Simulation summary

Formula; Space group; System; Method; Remark; Result; experiment
C14 TiZn2; P63/mmc, hexagonal; -; rev-vdW-DF2; -; volume per atom 14.9 Å³/atom; volume = 15.19 Å³/atom (diffraction)
methylated amorphous SiO2 (a model of SiOCH), with 2.8 Si-CH3 and 1.4 OH per nm²; -; "tricarbonyl(2,3-dimethylbutadiene)ruthenium adsorbed on a full inhibitor layer of acetic acid (bound by AcOH + OH* → C2H3O2* + H2O; 0.7 per nm²), 1.45 nm² cell"; rev-vdW-DF2//r2SCAN+rVV10; "not checked against measurements; one patch of a glass that a learned potential made; the slab may have a lower form"; energy of molecular adsorption, with negative values meaning bound -0.51 eV; -
gas-phase reaction Ni(iPr-dad)2 → Ni(CH3CH(CH3)NCHCHNCHCH3)(iPr-dad) + CH3; -; iPr-dad: 1,4-diisopropyl-1,4-diazabutadiene; optB88-vdW//PBE0-D3(BJ); "not checked against measurements; a ground state's spin is unsure"; heat of reaction, ΔH, at 298 K 230.4 kJ mol⁻¹; -
hydroxyl-terminated hexagonal La2O3(0001) with a surface OH density of 10.0 nm⁻²; -; "band of the O-H stretch of OH bonded to two La (mixed with the O-H stretch of OH bonded to three La; one mode per cell), simulation cell of 1.2 nm²"; r2SCAN+rVV10; "not checked against measurements; one of several forms of this termination"; surface-normal component of the infrared intensity per cell 1.4 km/mol; -
tetragonal (P42/nmc) ZrO2 with La on 12.5% of the cation sites and compensating vacancies on 3.12% of the O sites; -; stress-free, one quasi-random Zr28La4O62 cell; HSE06 on r2SCAN+rVV10 geometries; not checked against measurements; calculated E_gap (counting any defect levels) 5.45 eV; -
interstitially dissolved sulfur at the asymmetric 70° boundary between (10 -6 -4 1) and (8 -6 -2 -9) facing planes in hcp ruthenium; -; site 2 of 76, sorted from most to least stable with an ML potential, 0.99 solute atoms nm⁻²; LAK + Landauer transport; "the same calculation in r2SCAN missed its lab check on pure metals' clean boundaries; the solute changed the boundary's structure"; "excess specific resistance relative to the clean boundary 0.034 fΩ m²; RA 0.799 fΩ m²; mean electron reflectance with the (10 -6 -4 1) grain as the incident side 53.0 %; mean electron reflectance with the (8 -6 -2 -9) grain as the incident side 58.6 %; ballistic Landauer conductance per unit area 0.6981 ×10¹⁵ S/m²"; -
Hf(NMe2)4 adsorbed on bare amorphous InGaZnO4; -; molecularly adsorbed at 0.86 per nm²; rev-vdW-DF2//r2SCAN+rVV10; "not checked against measurements; partly dissociated, with a bond stretched by over 18%; one small patch, and a learned potential made the glass"; E_ads (negative for stable adsorption) -3.55 eV; -
clean C54-TiSi2(001) surface; -; inhibitor layer of trimethoxy(propyl)silane (bound by Si(nPr)(OMe)3 → SiC5H13O2* + CH3O*), 1.57 nm² supercell, coverage of 0.6 molecules/nm²; r2SCAN+rVV10; "sensitive to the site; the slab has a lower form"; "mean length of the Si-Si bonds to the surface 2.28 Å; mean d(O-Ti) of the bonds to the surface 2.26 Å; mean charge of a molecule's largest adsorbed fragment from Bader analysis -0.67 e; change in surface dipole moment per simulation cell from the uninhibited surface (positive when its positive end faces outward) 0.81 e Å"; -
gaseous AsI⁻; -; doublet, anion of: arsenic monoiodide; ωB97X-D3(BJ); -; "zero-point energy 0.014 eV; vibrational wavenumber in the harmonic approximation 221 cm-1"; -
amorphous multicomponent oxide with In, Ga and Zn cations in a mole ratio of 1:4:1; -; "Ga atom (with a share of the trapped electrons; neighbours O at 1.91, 1.94, 1.96 and 2.17 Å; nearest metal Ga at 2.96 Å; 1.65 Å from the defect) at an O vacancy (charge 0; the missing O was bonded to 3 Ga; nearest metals Ga at 1.5 Å, Ga at 1.7 Å, Ga at 2.3 Å, Ga at 3.1 Å and Zn at 3.1 Å)"; r2SCAN; "not checked against measurements; a learned potential made the glass; with the core hole its sign may differ"; "initial-state Ga 1s core-level binding energy shift relative to the Ga average in the defect-free film 0.45 eV; initial-state contribution to the Ga 1s binding energy shift, referenced to the same atom with no defect present 0.22 eV"; -
reaction CH2CN* → CH2* + CN* on Si-terminated IrSi(011) (axes b < a < c); -; -; harmonic transition-state theory on r2SCAN+rVV10//rev-vdW-DF2; "the same calculation in rev-vdW-DF2 missed its lab check on barriers; the barrier may be far too high, as the path may not begin at the reactant's lowest pose"; "200 °C forward rate constant, log10(k/s⁻¹) -3.9; 300 °C forward rate constant, log10(k/s⁻¹) -1.0; 400 °C forward rate constant, log10(k/s⁻¹) 1.0; log10 of the reverse rate coefficient in s⁻¹ per surface site at 300 °C, for unit coverages of the reacting species 3.5"; -
gaseous Si(OH)(OtBu)3⁺; -; doublet, cation of: tris(tert-butoxy)(hydroxy)silane; ωB97X-D3(BJ); -; "stockholder (Hirshfeld) charge on Si 0.58 e; sum of Hirshfeld atomic charges over the OH ligand -0.09 e; least positive Hirshfeld charge on one tert-butoxo ligand 0.00 e; most positive Hirshfeld charge on one tert-butoxo ligand 0.51 e; Hirshfeld spin population on the Si atom 0.02; Hirshfeld spin density on the hydroxide ligand 0.00"; -